Calculated properties

LDA predicts that full-Heusler MnFe2Si (+1% biaxial strain in the (001) plane) has a V/N of 10.3 Å³ per atom. Experimentally, unstrained MnFe2Si (Fm-3m) has a volume of 10.92 Å³/atom (diffraction).

LDA predicts that CTe2 (space group Cmce, #64) (at 0.5 GPa) has a V/N of 26.3 Å³ per atom.